First-principles data

PbHgTe2 (R-3m, #166), at 3 GPa by r2SCAN => V/N 29.7 Å3/atom
delafossite CuAlO2 (R-3m, #166), +2.4% biaxial strain in the (0001) plane by PET-OMAD-S (machine-learned potential) => V/N 10.3 Å3/atom [experiment: unstrained CuAlO2 (R-3m): volume = 10.04 Å³/atom (diffraction)]
Sb4N3F3 (C2/m, #12), at 12 GPa by PBEsol => V/N 13.1 Å3/atom
MgZn2S2Se (P3m1) by PBEsol => V/N 21.4 Å3/atom